First-principles data

[LDA (VWN)] titanium molybdenum nitride (TiMoN) in I4₁md, #109, (001)-plane biaxial strain: +1.6%: N(E) within ~0.2 eV of EF = 0.832 states/eV per atom
[PET-OMat-S (machine-learned potential)] Ga-Al compound GaAl₂ in P3̄m1, #164, (0001)-plane biaxial strain: +1.2%: lowest ω_opt(Γ) (< 0 if imaginary) = 69.91 cm^-1
[LDA] Nb2Se5 in I4/mmm: N(E) within ~0.2 eV of EF = 0.528 states/eV per atom
[r²SCAN] InGaNSb in P3m1, #156, (0001)-plane biaxial strain: +0.5%: N(E) within ~0.2 eV of EF = 0.185 states/eV per atom
[PET-OMAD-S (machine-learned potential)] Mg₂SSe in R3m, #160: mean atomic volume = 24.3 Å³/atom
[PET-OMAD-S (machine-learned potential)] tin selenide (SnSe) in Pm3̄m, #221: mean atomic volume = 23.4 Å³/atom; vs measured: SnSe (Fm-3m): volume 27.27 Å³/atom (diffraction)
[AM05] In₅P₄As in Cm, #8: directionally averaged hole effective mass (harmonic mean) = 0.094 mₑ
[r²SCAN] CeNi4Cd in F-43m: calculated bandgap energy = 0.00 eV
[PBEsol] B2 NbRu: mean atomic volume = 15.4 Å³/atom; vs measured: volume 16.14 Å³/atom (diffraction)
[LDA] lanthanum iridium silicide (LaIrSi₃) in I4mm, #107, (001)-plane biaxial strain: -3%: N(E) within ~0.2 eV of EF = 0.303 states/eV per atom, elastic strain energy = 24.77 meV per atom, average in-plane normal stress (+ tensile, − compressive) = -7.832 GPa
[PBE] hafnium tungsten carbide (HfW₃C₄) in P4̄3m, #215: N(E) within ~0.2 eV of EF = 0.502 states/eV per atom
[LDA] RuPd in Pm-3m (remark: doubtful: it includes the strain energy of another functional's geometry): energy difference ΔE with respect to the P4/mmm phase = 261.0 meV per atom